First-principles data

VBO4 [P2_1/c, No. 14]
functional: DFT (r2SCAN)
cell volume per atom: 14.5 Å3/atom

downeyite (selenium dioxide)
functional: DFT (r2SCAN)
cell volume per atom: 15.2 Å3/atom
lab value: volume 14.58 Å³/atom (139 K, diffraction)